Calculated properties

Experimentally, unstrained CrCl2 (distorted rutile, Pnnm) has an ordered moment of 3.86 μB (for Cr). Within PBEsol, CrCl2 [Pnn2] (-0.8% biaxial strain in the (001) plane) is found to have a directional harmonic mean hole mass ⟨1/mh*⟩⁻¹ of 5.496 m₀, a maximum local spin moment of 3.240 Bohr magnetons, a strain energy of 0.248 meV per atom and an average of the two in-plane principal stresses (tension taken as positive) of -0.257 GPa.
ScAlO3 [I4/mcm] was studied in MS2 (remark: doubtful: it includes the strain energy of another functional's geometry), where its heat of formation equals -3.3 eV atom⁻¹.
Within PBEsol, GeSi3O8 [Cmmm] (+0.8% biaxial strain in the (001) plane) is found to have a unit-cell edge length a of 6.034 Å, a cell length b of 6.082 Å, a c-axis lattice parameter of 5.451 Å, a density ρ of 4.729 g/cm3, an average nearest-neighbour interatomic distance of 1.782 Å and a shortest center-to-vertex distance in the Si coordination polyhedron of 1.764 Å.
When unstrained GaN (zincblende, F-43m) is measured, the density is 6.095 g/cm³. Within PBEsol, zinc-blende GaN [F-43m] (+2.4% biaxial strain in the (001) plane) is found to have a density ρ of 5.996 g/cm3, an average nearest-neighbour interatomic distance of 1.961 Å, a shortest center-to-vertex distance in the Ga coordination polyhedron of 1.961 Å, a maximum first-shell Ga–neighbour separation r_max of 1.961 Å and an ε⊥ (normal to the (001) plane) of -2.695 %.
Within SevenNet-l3i5 (machine-learned potential), Pd3Ag3Sn2 [Pmm2] is found to have a volume per atom of 18 A^3/atom.
Experimentally, CuInSe2 (I-42d) has a Poisson's ratio of 0.35 (polycrystal, 295 K, from pulse-echo speeds of sound). Within PBE, copper indium selenide [P63/mmc] is found to have a c44 of 2.88 GPa and a VRH Poisson's ratio of 0.395.
LuYGa2O6 [P4/mmm] was studied in SevenNet-0 (machine-learned potential), where its heat of formation equals -2.4 eV atom⁻¹.
As measured, CsF (Fm-3m) has a density of 4.64 g/cm³ (single crystal) and a = 6.02 Å (NaCl structure, 293 K). rock-salt CsF [Fm-3m] was studied in r²SCAN, where its density ρ equals 4.603 g/cm3, its average nearest-neighbour interatomic distance equals 3.015 Å, its unit-cell edge length a equals 6.029 Å and its average distance from the F site to its 6 nearest neighbors equals 3.015 Å.